[GGA-PBEsol] rock-salt HfC, biaxial ε∥ = -2%, (001) plane: volume = 11.8 Å³/atom
[LDA] tetragonal Mg1 O2 Pb1 (space group P4mm, no. 99): hole mass (harmonic mean over directions) = 1.015 m_e
[GGA-PBE] cubic Ru (space group Fm-3m, no. 225): density of states within about 0.2 eV of the Fermi level = 1.079 states/eV per atom, mean Fermi velocity = 6.846 10⁵ m/s, shear modulus (Hill average) = 191.8 GPa, Young's modulus (Hill average) = 477.3 GPa, elastic constant C11 = 483.0 GPa, elastic constant C12 = 225.8 GPa; vs expt.: Ru (P63/mmc): shear modulus 176 GPa, Young's modulus 422 GPa (annealed)
[optB88-vdW] rhombohedral C1 Nb1 W1 (space group R3m, no. 160), lattice fixed to that of WMoC: density of states within about 0.2 eV of the Fermi level = 0.594 states/eV per atom, mean Fermi velocity = 5.305 10⁵ m/s
[PBE+D3] orthorhombic Ag1 Al1 Te2 (space group Amm2, no. 38): density of states within about 0.2 eV of the Fermi level = 0.241 states/eV per atom, mean Fermi velocity = 9.188 10⁵ m/s
[GGA-PBEsol] tetragonal Al2 Co1 Mn1 (space group P4/mmm, no. 123): density of states within about 0.2 eV of the Fermi level = 0.442 states/eV per atom, mean Fermi velocity = 3.979 10⁵ m/s, spin polarisation near the Fermi level = -6.68 %, largest spin moment on one atom = 2.254 μB
[SevenNet-0 (machine-learned potential)] Na4IrO4 (space group I4/m): formation energy = -1.29 eV/atom
[GGA-PBE] cubic As12 Ni4 Tb1 (space group Im-3, no. 204): lattice constant a = 8.491 Å
[SevenNet-0 (machine-learned potential)] cubic Mg2Ge: longitudinal speed of sound in a polycrystal = 4.947 km/s, transverse speed of sound in a polycrystal = 2.569 km/s, elastic Debye temperature = 305.4 K; vs expt.: Debye temperature 488 K (calorimetric, specific heat)
[WC] tetragonal Ga1 In2 P3 (space group I-4m2, no. 119), biaxial ε∥ = -2%, (110) plane: mean electron effective mass = 0.08 m_e
[GGA-PBEsol] cubic CsPbBr3, -1.6% strain applied along the [111] axis: hole mass (harmonic mean over directions) = 0.132 m_e, energy relative to the unstrained cell = 0.393 meV/atom, uniaxial stress, positive in tension = -0.186 GPa; vs expt.: unstrained CsPbBr3 (Pnma): hole mass 0.24 m_e (single crystal, angle-resolved photoelectron spectroscopy)
[SevenNet-0 (machine-learned potential)] rhombohedral N1 Ni4 (space group R-3m, no. 166): bulk modulus = 277 GPa
[PBE+U] Cs2KNiF6 (space group Fm-3m): largest spin moment on one atom = 2.330 μB
[LDA] cubic Cu1 Zn1 (space group Pm-3m, no. 221), lattice fixed to that of AuZn: density of states within about 0.2 eV of the Fermi level = 0.280 states/eV per atom, mean Fermi velocity = 13.21 10⁵ m/s
[r²SCAN] cubic Cs1 F3 Mg1 (space group Pm-3m, no. 221), -1.5% strain applied along the [111] axis: mean electron effective mass = 0.44 m_e
[LDA] tetragonal C1 Ge2 O2 (space group I-4m2, no. 119), biaxial ε∥ = -2%, (001) plane: energy relative to the unstrained cell = 9.170 meV/atom, mean in-plane stress, positive in tension = -6.555 GPa